Crystal  Space group  Case  Functional  Remark  Result  experiment
MnSnTeO6  P321  -  r2SCAN+U  -  bulk modulus B 152 GPa  -
Na5ReO6  C2/m  -  r2SCAN meta-GGA  -  magnetization M 0.00 μB/atom  -
MgCdFe4O8  R3m  -  r2SCAN+U  -  calculated lowest direct bandgap 2.12 eV  -
Rb2Ba(CO3)2  R-3m  -  r2SCAN meta-GGA  -  bulk modulus B 41 GPa  -
Rb2LaNb2O7  Cmcm  -  r2SCAN meta-GGA  -  density ρ 5.54 g/cm³; ΔE vs. competing phases -25 meV/atom; energy of cohesion 6.10 eV/atom; DOS at the Fermi level 0.10 per eV per atom  -
ordered CdGeAs0.5P1.5  C2  (101) facet  r2SCAN meta-GGA  -  surface energy 0.70 J/m^2  -
Ag6SiF12  R-3  -  r2SCAN meta-GGA  the magnetic order is undecided  largest local moment 0.22 μ_B; magnetization 0.09 T; Fermi-level spin polarization magnitude 100 %; energy change from FM to the most stable non-FM ordering 4 meV per magnetic atom  -
ordered Cd0.25Zn0.75S  P-43m  -  G₀W₀@r2SCAN, before the exciton  -  calculated G0W0 band gap without excitonic effects 3.16 eV  -
CuCdAlTe3  I-42d  -  HSE06 hybrid DFT  -  calculated lowest direct bandgap 1.83 eV; calculated band gap with SOC 1.58 eV  -
Ba2NiZn  P63/mmc  (0001) facet, no spin  r2SCAN+rVV10  -  surface energy 0.30 J/m^2  -
monoclinic SrAl2O4  -  (001) facet  r2SCAN meta-GGA  -  surface energy 1.31 J/m^2  -
Li3OBr  P63/mmc  -  AFQMC on the volume (with the RPA's size correction)  -  AFQMC bulk modulus 22.9 GPa; V0 (AFQMC) 15.73 Å³/atom; volume correction ΔV/V from AFQMC -0.3 %  Li3OBr (Pm-3m): volume = 13.35 Å³/atom (diffraction)